According to HSE06, a (001)-oriented film of SrS (approximately 9 Å thick, with Ba on the outermost Sr sites) has a calculated smallest direct gap of 2.862 eV.
At the HSE06@PBE level, Sb2Te3 in Pnma shows a calculated smallest direct gap of 0.745 eV.
At the GLLB-SC level, the (11-20) surface of wurtzite GaAs in P63mc (8.0 Å film) shows a calculated smallest direct gap of 2.558 eV. When bulk GaAs (sphalerite, F-43m) is measured, the band gap is 1.43 eV (at Γ).
According to HSE03, a sheet of InS in C2/m (5 layers) has a calculated smallest direct gap of 1.923 eV. In experiments on bulk InS (β, orthorhombic), the smallest direct gap is 2.58 eV.
According to HSE06@PBE, the Na3BiO4 (100) surface in I-42m, No. 121 (film 13.1 angstroms in thickness) has a calculated smallest direct gap of 2.377 eV. Experiment gives bulk Na3BiO4 (monoclinic, P2/c) a band gap of 2.61 eV (powder).
According to r2SCAN, a 2D slab of HfPtS2Se2 in Pm, No. 6 (2 monolayers) has a calculated smallest direct gap of 0.743 eV.
At the PBE0@PBE level, a sheet of orthorhombic GeS in Pnma (2 layers) shows a calculated smallest direct gap of 2.796 eV. Experimentally, bulk GeS (Pnma) has a smallest direct gap of 1.6 eV (single crystal, room-temperature absorption).
At the HSE06@PBE level, alpha-cristobalite-like CO2 shows a calculated smallest direct gap of 9.147 eV.